Relaxed structures from a DFT study of Rh on In's site in InSb (F-43m)

They can include metastable forms and reference structures, such as a clean host or a free molecule. Learned potentials proposed many of the starting structures, and made any amorphous part.

A periodic cell (In26RhSb27, charge -4), relaxed in DD-RSH-CAM:
54
Lattice="9.7811 0 -9.7811 0 9.7811 -9.7811 9.7811 9.7811 0" pbc="T T T"
In 12.951 12.934 -19.456
In 16.379 16.408 -19.399
Sb 11.169 11.169 -18.178
Sb 14.653 14.643 -17.973
Sb 18.05 18.196 -18.023
In 12.947 9.911 -16.401
In 9.891 12.932 -16.394
In 19.415 16.386 -16.361
In 16.261 13.063 -16.254
In 13.024 16.233 -16.316
In 16.296 19.497 -16.282
Sb 11.402 8.163 -14.726
Sb 14.671 11.349 -14.671
Sb 8.129 11.452 -14.683
Sb 11.364 14.647 -14.689
Sb 14.679 17.836 -14.666
Sb 17.985 14.626 -14.634
In 9.783 9.797 -13.074
In 13.082 13.063 -13.087
In 13.031 6.592 -13.013
In 6.57 13.119 -12.994
In 16.331 16.228 -13.019
In 9.943 16.412 -12.957
In 13.07 19.493 -13.039
In 16.409 9.936 -12.926
In 19.477 12.915 -12.93
Sb 11.433 4.854 -11.423
Sb 8.159 8.153 -11.404
Sb 14.736 8.174 -11.391
Sb 11.417 11.438 -11.416
Sb 4.887 11.453 -11.43
Sb 14.711 14.626 -11.367
Sb 8.178 14.803 -11.382
Sb 11.328 18.192 -11.286
Sb 18.198 11.161 -11.135
In 16.411 12.925 -9.858
In 12.994 16.381 -9.927
In 9.783 6.466 -9.777
In 6.495 9.798 -9.774
In 13.077 9.801 -9.774
In 9.786 13.103 -9.776
Rh 9.798 19.419 -9.765
Sb 4.843 8.162 -8.158
Sb 11.408 8.153 -8.153
Sb 11.401 14.79 -8.163
Sb 8.14 4.857 -8.121
Sb 8.152 11.438 -8.139
Sb 14.687 11.448 -8.112
In 3.233 3.337 -6.541
In 6.551 6.593 -6.52
In 9.791 9.801 -6.479
Sb 4.899 4.947 -4.878
Sb 11.454 11.441 -4.864
Sb 8.171 8.179 -4.817

A periodic cell (In26RhSb27, charge -3, net moment 1 μB), relaxed in DD-RSH-CAM:
54
Lattice="9.7811 0 -9.7811 0 9.7811 -9.7811 9.7811 9.7811 0" pbc="T T T"
In 12.976 12.981 -19.464
In 16.375 16.359 -19.448
Sb 11.241 11.243 -18.096
Sb 18.138 18.088 -18.108
Sb 14.663 14.668 -17.944
In 12.972 9.884 -16.367
In 9.878 12.985 -16.362
In 19.47 16.347 -16.352
In 16.395 19.494 -16.372
In 16.271 13.051 -16.267
In 13.063 16.29 -16.282
Sb 11.411 8.149 -14.714
Sb 8.152 11.432 -14.696
Sb 14.673 11.363 -14.669
Sb 11.402 14.669 -14.68
Sb 17.942 14.669 -14.653
Sb 14.677 17.969 -14.666
In 9.792 9.788 -13.066
In 13.076 13.052 -13.069
In 13.038 6.571 -13.014
In 16.381 9.893 -12.963
In 19.483 12.993 -12.973
In 6.538 13.056 -13.02
In 16.293 16.295 -13.046
In 9.897 16.358 -12.969
In 12.97 19.496 -12.951
Sb 11.428 4.866 -11.413
Sb 8.158 8.156 -11.404
Sb 14.734 8.158 -11.394
Sb 4.865 11.429 -11.406
Sb 11.423 11.423 -11.41
Sb 8.157 14.722 -11.406
Sb 14.688 14.668 -11.393
Sb 18.111 11.259 -11.243
Sb 11.228 18.095 -11.209
In 16.378 12.989 -9.862
In 12.986 16.354 -9.872
Rh 9.78 0.03 -9.777
In 9.789 6.491 -9.771
In 6.498 9.787 -9.767
In 13.081 9.79 -9.775
In 9.791 13.08 -9.771
Sb 8.147 4.867 -8.132
Sb 4.847 8.152 -8.149
Sb 11.418 8.158 -8.142
Sb 8.153 11.424 -8.137
Sb 14.718 11.428 -8.138
Sb 11.43 14.714 -8.133
In 3.273 3.271 -6.515
In 6.546 6.572 -6.521
In 9.789 9.791 -6.478
Sb 4.901 4.926 -4.877
Sb 8.169 8.157 -4.827
Sb 11.428 11.432 -4.848

A periodic cell (In26RhSb27, charge -1, net moment 3 μB), relaxed in DD-RSH-CAM with forces of up to 0.12 eV/Å left:
54
Lattice="9.7811 0 -9.7811 0 9.7811 -9.7811 9.7811 9.7811 0" pbc="T T T"
In 12.974 12.974 -19.548
In 16.313 16.332 -19.524
Sb 11.231 11.254 -18.114
Sb 14.644 14.639 -17.963
Sb 17.992 18.035 -18.011
In 12.972 9.845 -16.373
In 9.8 12.974 -16.369
In 16.279 13.038 -16.302
In 13.026 16.267 -16.316
In 19.511 16.335 -16.331
Sb 11.408 8.155 -14.702
Sb 8.139 11.413 -14.679
Sb 14.66 11.382 -14.684
Sb 11.38 14.64 -14.696
Sb 17.938 14.644 -14.671
Sb 14.659 17.9 -14.682
In 9.775 9.77 -13.057
In 13.042 13.037 -13.065
In 13.037 6.541 -13.049
In 16.35 9.849 -12.991
In 19.528 12.986 -12.997
In 9.823 16.334 -13.026
In 16.298 16.272 -13.045
Sb 11.413 4.876 -11.43
Sb 8.146 8.136 -11.417
Sb 14.685 8.158 -11.422
Sb 4.886 11.413 -11.423
Sb 11.403 11.408 -11.422
Sb 14.673 14.643 -11.405
Sb 8.152 14.702 -11.41
Sb 18.081 11.274 -11.257
Sb 11.334 18.035 -11.343
In 9.774 6.489 -9.788
In 6.507 9.77 -9.787
In 13.04 9.773 -9.789
In 9.774 13.047 -9.788
In 16.343 12.987 -9.808
In 13.015 16.333 -9.827
Rh 9.76 19.448 -9.799
Sb 11.398 8.139 -8.162
Sb 4.864 8.154 -8.152
Sb 8.141 11.408 -8.158
Sb 14.659 11.416 -8.153
Sb 11.396 14.7 -8.165
Sb 8.133 4.877 -8.146
In 6.517 6.541 -6.521
In 9.772 9.773 -6.519
In 16.299 9.77 -6.534
In 13.023 13.064 -6.534
Sb 4.885 4.898 -4.896
Sb 8.142 8.158 -4.871
Sb 11.406 11.415 -4.897
In 6.528 3.281 -3.254
In 13.027 9.769 -3.259
